Computed values

r²SCAN gives a neutral Ca vacancy defect in CaHe2ZrF6 (space group No. 225) (40-atom simulation cell) (remark: doubtful: the cell's symmetry or starting geometry may have kept it from a lower structure) a calculated widest gap in the density of states around E_F of 7.528 eV and a calculated energy gap between occupied and unoccupied states of 0.000 eV.

r2SCAN+SOC predicts that Y5Au2Sb (space group I4/mcm) has a density of states N(E) averaged over approximately E_F ± 0.4 eV of 0.763 states/eV per atom.

WC gives a neutral In vacancy defect (site 1 of 6) in In6NP3As2 (space group No. 8) (36-atom host supercell, chemical potentials taken from the elemental phases) (remark: doubtful: it includes the strain energy of another functional's geometry) a formation enthalpy of 2.36 eV.

HSE06 gives the (010) MgCd2S3 surface (space group No. 71) (10.7 Å slab) a specific surface energy of 0.34 J m⁻².

Experiment gives Ga2Te5 (I4/m) a smallest direct gap of 1.36 eV (film, optical absorption corrected for scattering). GGA-PBEsol predicts that a Cr dopant on a Te site (4-fold site) in Ga2Te5 (space group No. 87) (1/20 substitution) has a calculated widest gap in the density of states around E_F of 0.677 eV and a calculated energy gap between occupied and unoccupied states of 0.677 eV.

r2SCAN+D3(BJ) predicts that a 2D sheet of Sn3PtS8 (space group No. 166) (2-layer slab) has an E_vac − E_VBM of 6.73 eV.

r2SCAN+SOC predicts that a P dopant on a Ge site (site 4 of 4) in ordered Sn0.5Ge0.5 (space group No. 8) (1/16 substitution) has a density of states N(E) averaged over approximately E_F ± 0.4 eV of 0.195 states/eV per atom.

r²SCAN gives the (11-20) Mg3Hf2 surface (space group No. 166) (7.9 Å slab) a mean distance to the closest neighbouring atom of 3.051 angstrom, a distance between the top and bottom atomic planes of the slab of 6.351 angstrom and a min. internuclear distance of 2.926 angstrom.

vdW-DF2 predicts that Pt2Ni3Cu2Al7 (space group No. 38) (remark: doubtful: it includes the strain energy of another functional's geometry) has a formation energy per atom of -0.53 eV atom⁻¹.

LDA gives the (11-20) IrRhCoNi surface (space group No. 160) (7.9 Å slab) a density of states N(E) averaged over approximately E_F ± 0.2 eV of 1.709 states/eV per atom, a spin polarisation near the Fermi level of -25.95 % and a maximum site-projected spin moment of 1.805 Bohr magnetons.

MACE-MPA-0+D3(BJ) (machine-learned potential) predicts that ordered Cd0.6Zn0.4S0.2Se0.8 (space group No. 160) has a polycrystalline shear modulus in the Voigt-Reuss-Hill approximation of 15.15 GPa, an E_Hill of 41.55 GPa, a C11 of 78.49 GPa, a C12 of 41.08 GPa, a C13 of 37.69 GPa and a C33 of 94.54 GPa.

HSE06 gives the (100) CaPdBi surface (space group No. 62) (3.7 Å slab) a calculated band-gap energy of 0.00 eV.